Q: What does HSE06, on the structure from r²SCAN give for BaNd2NiO5 (Immm)?
A: The electronic permittivity is 4.22.

Task: estimate the HSE06 result for Si2ON2 (disilicon dinitride oxide) (Cmc21).
Answer: electronic permittivity 3.13, lowest optical vibration at Γ 183 cm⁻¹ and highest vibration at Γ, with the longitudinal shift 1240 cm⁻¹

Task: estimate the HSE06, on the structure from r²SCAN+U result for MgMnO3 (R-3).
Answer: electronic permittivity 4.97

Task: estimate the HSE06 result for Ca2V3O8 (C2/m).
Answer: electronic permittivity 4.30, lowest optical vibration at Γ 146 cm⁻¹ and highest vibration at Γ, with the longitudinal shift 849 cm⁻¹

Task: estimate the HSE06 result for Ho3ScO6 (R-3).
Answer: electronic permittivity 3.65, lowest optical vibration at Γ 88 cm⁻¹ and highest vibration at Γ, with the longitudinal shift 651 cm⁻¹

Q: What does r²SCAN give for Hf3GeO8 (I-42m)?
A: The electronic permittivity is 4.52, the lowest optical vibration at Γ is 89 cm⁻¹ and the highest vibration at Γ, with the longitudinal shift is 795 cm⁻¹.

Q: What does r²SCAN give for Sc2(CN2)3 (R-3c)?
A: The electronic permittivity is 4.32, the lowest optical vibration at Γ is 76 cm⁻¹ and the highest vibration at Γ, with the longitudinal shift is 2275 cm⁻¹.

Q: What does HSE06 give for U2V2O11 (P21/c)?
A: The electronic permittivity is 3.26, the lowest optical vibration at Γ is 39 cm⁻¹ and the highest vibration at Γ, with the longitudinal shift is 1081 cm⁻¹.

Q: What does r²SCAN give for CrVO4-type indium vanadate?
A: The electronic permittivity is 3.86, the lowest optical vibration at Γ is 108 cm⁻¹ and the highest vibration at Γ, with the longitudinal shift is 1008 cm⁻¹.

Task: estimate the HSE06 result for Pb4Hf3TeO13 (R3m).
Answer: electronic permittivity 4.81, lowest optical vibration at Γ -51 cm⁻¹ and highest vibration at Γ, with the longitudinal shift 820 cm⁻¹

Task: estimate the r²SCAN result for BiCd4O(BO3)3 (Cm).
Answer: electronic permittivity 4.00, lowest optical vibration at Γ -47 cm⁻¹ and highest vibration at Γ, with the longitudinal shift 1346 cm⁻¹

Task: estimate the HSE06, on the structure from r²SCAN result for Dy3CrO6 (R-3).
Answer: electronic permittivity 3.87

Task: estimate the r²SCAN result for BaSnO3 (C2/c).
Answer: electronic permittivity 3.23, lowest optical vibration at Γ 62 cm⁻¹ and highest vibration at Γ, with the longitudinal shift 760 cm⁻¹
Experimentally, BaSnO3 (cubic perovskite, Pm-3m) has an electronic permittivity of 4.3 (single crystal, 300 K, spectroscopic ellipsometry).

Q: What does r²SCAN give for monoclinic double perovskite Sr2ScNbO6?
A: The electronic permittivity is 4.51, the lowest optical vibration at Γ is 80 cm⁻¹ and the highest vibration at Γ, with the longitudinal shift is 814 cm⁻¹.

Task: estimate the r²SCAN result for KLaPdO3 (Immm).
Answer: electronic permittivity 4.70, lowest optical vibration at Γ 25 cm⁻¹ and highest vibration at Γ, with the longitudinal shift 630 cm⁻¹

Task: estimate the r²SCAN result for Mg3V2O8 (magnesium orthovanadate) (Cmce).
Answer: electronic permittivity 3.56, lowest optical vibration at Γ 144 cm⁻¹ and highest vibration at Γ, with the longitudinal shift 959 cm⁻¹